Simulation summary

[r2SCAN] K2Ca4USi4O16 [P-1]: ε(0) = 8.8
[r2SCAN] Cs2OsO4F2 [Cmc21]: ε(0) = 6.6
[r2SCAN] BaSi2B2O8 [P-3]: ε(0) = 8.0
[r2SCAN] zinc-blende GaP [F-43m]: ε(0) = 11.4 [experimental value: static permittivity 11.1 (zincblende, 300 K)]
[r²SCAN+rVV10] HgTe2O5 [P21/c]: ε(0) = 14.1
[r2SCAN] post-aragonite SrCO3 [Pmmn]: ε(0) = 20.0 [experimental value: SrCO3 (Pnma): static permittivity 8.85]
[r²SCAN+rVV10] rhombohedral CsPbF3: ε(0) = 12.4
[r²SCAN+rVV10] BaSrCdSb2 [Cmc21]: ε(0) = 16.8
[r2SCAN] Rb4Ta3SbO12 [R3m]: ε(0) = 68.7
[r2SCAN] Sr2ScAsO6 [Fm-3m]: ε(0) = 22.9
[r2SCAN] BaAlF5 [P212121]: ε(0) = 8.3
[r2SCAN] KNaTiO3 [C2/c]: ε(0) = 10.5
[r2SCAN] lambda-Ta2O5 [Pbam]: ε(0) = 56.3 [experimental value: Ta2O5 (phase not stated): static permittivity 25 (298 K, approximate)]
[r2SCAN] RbNaSiO3 [P21]: ε(0) = 6.7
[r2SCAN] NaAlO2 [Pbca]: ε(0) = 7.2
[r2SCAN] Y3Sc2Ga3O12 garnet: ε(0) = 14.7 [experimental value: static permittivity 12.94 (two-terminal capacitance)]
[r²SCAN+rVV10] LaBi3S6 [Pmn21]: ε(0) = 84.8
[r2SCAN] AlTaO4 [C2/m]: ε(0) = 11.1
[r2SCAN] CuGaBr4 [P-42c]: ε(0) = 5.4
[HSE06] CsBiNb2O7 [Pmc21]: ε(0) = 24.4
[r²SCAN+rVV10] NaSnBr3 [R3c]: ε(0) = 21.2
[r2SCAN] ThAg2P2 [P-3m1]: ε(0) = 23.9
[r²SCAN+rVV10] Hg2PO3F [Cm]: ε(0) = 8.0
[PBEsol] Ba4SnW2O12 [R-3m]: ε(0) = 26.1